Simulation summary

With PBE+D3(BJ), we obtain for monoclinic HfSSe [P2/m, No. 10] (+1% strain along the [001] axis, no transverse cell relaxation) an energy difference ΔE with respect to the unstrained lattice of 0.858 meV per atom and a uniaxial normal stress (compression negative) of 1.289 GPa. With GW (G0W0 from PBE), we obtain for HgZnS2 [P3m1] (+3% uniaxial strain along [11-20]) a theoretical minimum direct energy gap of 1.015 eV. With mBJ, we obtain for Sc5AlN6 [P2/m] a theoretical bandgap of 1.13 eV. With DFT (r2SCAN), we obtain for orthorhombic LaMnO$_{3}$ ((001) in-plane biaxial strain of +1.6%) a d$_{max}$ from La to its first coordination shell of 2.786 Å and an out-of-plane strain normal to (001) of -1.446 %. With DFT-PBEsol, we obtain for monoclinic Si$_{5}$Ge$_{7}$ [Cm, No. 8] (at p = 1 GPa) a d$_{max}$ from Si to its first coordination shell of 2.408 Å and a volumetric strain of -1.200 %. Calculations on cubic intermetallic TaZn$_{3}$ [Pm$\bar{3}$m, No. 221] with DFT (LDA) yield a single-crystal elastic constant C44 of 129.8 GPa, a Poisson's ratio from the Hill-averaged bulk and shear moduli of 0.255, a longitudinal wave speed c$_{L}$ in a polycrystal of 5.216 km s⁻¹, a polycrystalline transverse sound velocity of 2.992 km s⁻¹ and an elastic Debye temperature θ$_{D}$ of 413.0 K. As measured, unstrained TiZn2 (P63/mmc) has a volume of 15.19 Å³/atom (diffraction). Calculations on C14 TiZn$_{2}$ ((0001) in-plane biaxial strain of +3%) with BLYP yield an average volume per atom of 15.9 Å³/atom. Calculations on Sr2ZrSnO6 [I4/m] (at 6 GPa) with DFT (r2SCAN) yield an average volume per atom of 13.2 Å³/atom.